Simulation summary

| formula | symmetry | system | functional | remark | result | experimental value |
|---|---|---|---|---|---|---|
| C15 CaAl2 | Fd-3m | germanium incorporated on the aluminum sublattice, 1-in-16 replacement | LDA (VWN) | - | mean density of states in a window of roughly ±0.4 eV centred on EF 0.493 states/eV per atom | - |
| PbSnI4 | P2/m | - | PBE+D3(BJ) | - | enthalpy of formation -0.89 eV per atom | - |
| Co2Pd | Immm | neutral Co-on-Pd antisite, 27-atom cell, Co-rich | PBEsol | - | ΔEf 0.21 eV | - |
| Ni3In2Sb2 | C2/m | - | WC | doubtful: it includes the strain energy of another functional's geometry | enthalpy of formation -0.13 eV per atom | - |
| Ba2ZrHfO6 | Fm-3m | - | PBEsol | - | volume per atom 14.4 A^3/atom | - |
| C5Si | P3m1 | neutral C interstitial, under +0.75% of biaxial strain in the (0001) plane ({111} on the underlying cubic axes), 54-atom cell | r²SCAN | doubtful | net spin magnetic moment per cell 0.482 μB; largest local spin magnetic moment μ_spin 0.300 μB | - |
| MgZnAl4O8 | I-4m2 | lead incorporated on the aluminum sublattice, 1-in-8 replacement | PBE+D3(BJ) | doubtful | net spin magnetic moment per cell 0.241 μB; largest local spin magnetic moment μ_spin 0.062 μB | - |
| hexagonal trisodium antimonide(0001) | - | 9.5-Å-thick slab | PBE | - | ionization potential 2.87 eV | Na3Sb (P63/mmc): ionisation energy = 3.1 eV (film, effective photoemission threshold of photocathode) |
| γ-trigermanium tetranitride | - | indium incorporated on the germanium sublattice (4-fold site), dopant: In, 8.33% | PBEsol | - | lattice parameter a 8.323 angstrom; average distance from the impurity site to the 4 nearest atoms 2.068 angstrom; change in average atomic volume 3.438 % | - |
| Ni3Ag3Al2 | Pmm2 | - | PBE | - | incompressibility 130 GPa | - |
| MoSiC2 | P3m1 | - | PBE | - | mean density of states in a window of roughly ±0.4 eV centred on EF 0.482 states/eV per atom | - |
| Zn6S2Se3Te | P3m1 | antimony incorporated on the selenium sublattice (site 1 of 3), 1-in-9 replacement | r²SCAN | doubtful: the moment doesn't fit the electron count, so bands are partly filled on this k-mesh | net spin magnetic moment per cell 0.501 μB; largest local spin magnetic moment μ_spin 0.113 μB | - |
| In2Al3B3N8 | Pm | - | PBEsol | - | electron effective mass 0.32 m0 | - |
| InAlN2 | Pmc21 | (010) surface, 17.3 Å film | PBEsol | - | ionization potential 5.24 eV | - |
| barium cerium oxide | Pnma | - | r²SCAN | - | volume per atom 17.1 A^3/atom | volume = 16.92 Å³/atom (diffraction) |
| TaNbC2 | R-3m | neutral C vacancy, 28-atom cell | LDA | - | average outward displacement of the defect's nearest neighbors 0.097 angstrom; maximum host-atom displacement 0.102 angstrom | - |
| TiTaAl6 | Cmmm | molybdenum incorporated on the tantalum sublattice, 1-in-4 replacement | PBE | - | mean density of states in a window of roughly ±0.4 eV centred on EF 0.311 states/eV per atom | - |
| In2TeSe | Cm | sheet, 1 layer | r2SCAN+D3(BJ) | - | conduction band minimum below the vacuum level 4.07 eV | - |
| TiMoTe4 | P-6m2 | neutral interstitial fluorine, in-plane strain: +1.5% biaxial, plane: (0001), cell size: 24 atoms, μi = μi(pure element) | LDA | - | ΔEf -3.17 eV | - |
| HfTiO4 | P21212 | - | MACE-MPA-0 (machine-learned potential) | - | volume per atom 11.5 A^3/atom | - |
| GePbSi2C3Sn | Pm | - | LDA | - | mean density of states in a window of roughly ±0.4 eV centred on EF 0.054 states/eV per atom; alloy formation enthalpy from the Pmm2 parent compounds GeSi3C3Sn and GePb3C3Sn 62.51 meV per atom | - |
| barium monotelluride | - | (110)-oriented film, ~10 Å thick, outermost Ba replaced by Ca | PW91 | - | ionization potential 4.65 eV | - |
| CsICl2 | R-3m | - | PBE+D4 | - | calculated widest gap in the density of states around EF 2.130 eV; calculated energy gap between occupied and unoccupied states 2.130 eV | - |
| Cu7Zn | P2/m | neutral zinc vacancy, 32-atom host supercell, Zn-rich regime | PET-OMAD-S (machine-learned potential) | - | ΔEf 1.22 eV | - |
| Ga2AsBr | Pmn21 | - | PBEsol | - | directional harmonic mean hole mass ⟨1/mh*⟩⁻¹ 0.823 m0; modulus of rigidity (Hill average) 9.31 GPa; VRH-averaged elastic modulus E 25.12 GPa; frequency of the highest optical mode at Γ in the computed cell 287.5 cm^-1; Poisson's ratio (Hill) 0.349; vL (polycrystal) 3.031 km/s | - |
| antifluorite Mg2Sn | Fm-3m | (111) surface, 11.7 Å film | PBE | doubtful: it includes the strain energy of another functional's geometry | surface energy σ 0.44 J m⁻² | - |
| B-type scandium sesquioxide | C2/m | - | SevenNet-0 (machine-learned potential) | - | volume per atom 11.3 A^3/atom | Sc2O3 (Ia-3): volume = 11.89 Å³/atom (296 K, diffraction) |
| B1 lithium chloride | - | - | HSE06@PBE | - | calculated E_gap 7.76 eV | band gap = 9.4 eV (rock salt, mostly low-temperature values) |
| Nb2WCN2 | P3m1 | - | r²SCAN | - | lattice parameter a 2.939 angstrom; unit-cell edge length c 8.623 angstrom | - |
| monoclinic KO3Cl | - | tellurium incorporated on the chlorine sublattice, 1-in-8 replacement | PBEsol | - | calculated widest gap in the density of states around EF 4.308 eV; calculated energy gap between occupied and unoccupied states 0.573 eV | undoped KO3Cl (P21/m): band gap = 8.0 eV (reflection and photoemission yield spectra) |
| TlSe-type indium(II) telluride | - | lead incorporated on the indium sublattice (4-fold site), 1-in-16 replacement | PBE | doubtful: the moment doesn't fit the electron count, so bands are partly filled on this k-mesh | net spin magnetic moment per cell 0.749 μB; largest local spin magnetic moment μ_spin 0.070 μB | - |
| α-quartz GeO2 | P3121 | (0001) surface, 5.7 Å film | PBEsol | - | avg. NN distance rNN 1.700 angstrom; slab thickness between the outermost nuclei 4.830 angstrom; minimum nearest-neighbour distance 1.631 angstrom | - |